DFT results

DD-RSH-CAM run on orthorhombic magnesium cadmium zinc telluride (MgCdZn2Te4) (Amm2) finished: calculated smallest direct gap = 2.481 eV
hybrid DFT (HSE06) run on monoclinic rubidium chloride (RbCl2) (C2/m), with the lattice vectors of CsCl2 finished: calculated smallest direct gap = 4.332 eV
DFT (PBEsol) run on orthorhombic SnGeSi2O8 (Cmm2) finished: calculated smallest direct gap = 2.420 eV
hybrid DFT (HSE06) run on rhombohedral lanthanum molybdenum oxide (La6MoO12) (R-3) finished: calculated smallest direct gap = 3.932 eV
hybrid DFT (HSE06) run on rhombohedral Cd4HgS2Se3 (R3m) finished: calculated smallest direct gap = 1.160 eV
HISS run on monoclinic sodium lanthanum bismuth telluride (Na2LaBiTe4) (P2/m) finished: calculated smallest direct gap = 2.270 eV
DD-RSH-CAM run on rhombohedral BaB2GeO6 (R-3), ε_[0001] = -1.5%, uniaxial finished: calculated smallest direct gap = 8.719 eV
hybrid DFT (HSE06) run on monoclinic K2HSCl (P21/m) finished: calculated smallest direct gap = 4.659 eV
B1WC run on tetragonal Mg2K2AsSb (P4mm) finished: calculated smallest direct gap = 1.860 eV
hybrid DFT (HSE06) run on rhombohedral Mg2SrTeO6 (R-3), external pressure of 10 GPa finished: calculated smallest direct gap = 5.948 eV
r2SCAN+D4 run on monoclinic Cd5MgS4Se2 (Cm) finished: calculated smallest direct gap = 1.683 eV
hybrid DFT (HSE06) run on cubic indium gallium nitride (InGa3N4) (P-43m), +2% strain along [110], no Poisson relaxation finished: calculated smallest direct gap = 1.984 eV [experiment: InGa3N4 (alloy, P63mc): band gap 2.55 eV (film, 105 nm, 295 K, optical transmission)]
hybrid DFT (HSE06) run on paratellurite (TeO2), +2.4% strain along [100], no Poisson relaxation finished: calculated smallest direct gap = 4.173 eV [experiment: unstrained TeO2 (alpha-TeO2 (paratellurite), P41212): smallest direct gap 3.79 eV (powder, diffuse reflectance spectroscopy)]
hybrid DFT (HSE06) run on AgMg2GaS4 (I-42m) finished: calculated smallest direct gap = 3.350 eV
hybrid DFT (HSE06) run on beta-TiAl2O5 finished: calculated smallest direct gap = 5.007 eV
SCAN0 run on orthorhombic strontium nitride (SrN6) (Fddd) finished: calculated smallest direct gap = 5.976 eV